Simulation summary

At the PET-OMat-S (machine-learned potential) level, ordered In$_{0.125}$Ga$_{0.625}$Al$_{0.25}$As (Pm) shows an arithmetic mean of the Voigt and Reuss shear moduli of 35.66 GPa, a VRH Young's modulus of 89.02 GPa, an ω$_{max}$(Γ) of the simulation cell of 349.8 1/cm and an energy of mixing ΔE$_{mix}$ (reference states: Ga$_{3}$AlAs$_{4}$ and In$_{3}$AlAs$_{4}$, both in space group Pm) of 6.962 meV/atom.
According to r²SCAN, the (0001) surface of α-Ga$_{2}$O$_{3}$ (R$\bar{3}$c) (film 4.5 angstroms in thickness) has an E$_{vac}$ − E$_{CBM}$ of 3.44 eV. As measured, Ga2O3 (C2/m) has an electron affinity of 4 eV (approximate).
According to LDA (VWN), Ba substituting for Y in YAlO3 (R-3c) (25% Ba) has a computed largest eigenvalue gap in the neighborhood of the Fermi level of 4.574 eV and a computed energy of the lowest unoccupied state relative to the highest occupied state of 0.000 eV.
According to r2SCAN+D4, the (0001) surface of t-Te (film 4.0 angstroms in thickness) has a work function Φ of 4.32 eV. As measured, Te (P3121) has a work function of 4.98 eV.
At the GGA-PBEsol level, the neutral point defect v$_\text{Ti}$ in Ga$_{3}$Ti$_{2}$Hf$_{3}$ (P6$_{3}$/mcm) (supercell size: 32 atoms) shows an average outward displacement of the defect's nearest neighbors of -0.033 angstrom and a greatest distance moved by any host atom of 0.122 angstrom.
According to GGA-PBEsol, ordered CuBr$_{0.25}$Cl$_{0.75}$ (P$\bar{4}$3m) has a longitudinal sound velocity v$_{l}$ (polycrystalline) of 3.997 km s⁻¹, a polycrystalline transverse sound velocity of 1.536 km s⁻¹ and a Θ$_{D}$ (elastic) of 193.2 K.
At the GGA-PBEsol level, P substituting for Ge (site 3 of 5) in Si3Ge5 (P3m1) (5% P) (remark: doubtful) shows a net μ$_{spin}$ per cell of 0.295 μB and a largest atomic spin magnetic moment of 0.012 μB.
According to GGA-PBEsol, the point defect Cl$_\text{Se}$ (6-fold site) in a sheet of ordered Sb$_{2}$Se$_{1.5}$Te$_{1.5}$ (1 out of 6) (remark: doubtful) has a work function Φ of 4.27 eV.
At the r²SCAN level, the (11$\bar{2}$0) surface of ordered Ta$_{0.5}$Nb$_{0.5}$N (P$\bar{6}$m2) (film 5.9 angstroms in thickness) (remark: doubtful: it includes the strain energy of another functional's geometry) shows a surface energy σ of 3.22 J m⁻².
At the rVV10 level, the (001) surface of Ti2NbN3 (I4/mmm) (6.4 Å film) shows an average DOS within approximately ±0.2 eV of the Fermi level of 0.409 states/eV per atom.
According to GGA-PBE, I substituting for S (site 1 of 2) in a sheet of Sn3S5Se (20% I) (remark: doubtful) has a work function Φ of 4.79 eV.
At the GGA-PBE level, AlBP$_{2}$ (Cm) shows a V/N of 15.9 Å3/atom.
According to GGA-PBE, chalcopyrite GaAgSe$_{2}$ has a V/N of 25.7 Å3/atom. In the lab, it shows a volume of 24.26 Å³/atom (diffraction).
At the PBEsol+D3(BJ) level, the neutral point defect v$_\text{As}$ in Ga$_{2}$NAs (P$\bar{4}$m2) (supercell size: 32 atoms) shows a computed energy of the lowest unoccupied state relative to the highest occupied state of 0.000 eV.
According to GGA-PBEsol, the (10$\bar{1}$0) surface of In$_{3}$Ni$_{2}$ (P$\bar{3}$m1) (film 11.3 angstroms in thickness) has a computed VBM–CBM gap of 0.00 eV.
According to HSEsol, ordered MgGe$_{0.5}$Si$_{0.5}$N$_{2}$ (Pc) has a computed largest eigenvalue gap in the neighborhood of the Fermi level of 4.580 eV and a computed energy of the lowest unoccupied state relative to the highest occupied state of 4.580 eV.